According to PBE0@PBE, ordered Mg0.5Zn0.5O (#160) has a calculated smallest valence-to-conduction band gap at the same k-point of 4.086 eV. When Mg0.5Zn0.5O (alloy, P63mc) is measured, the band gap is 4.5 eV (film). According to WC, ordered Sc0.5Al0.5N (#187) has a calculated smallest valence-to-conduction band gap at the same k-point of 1.896 eV.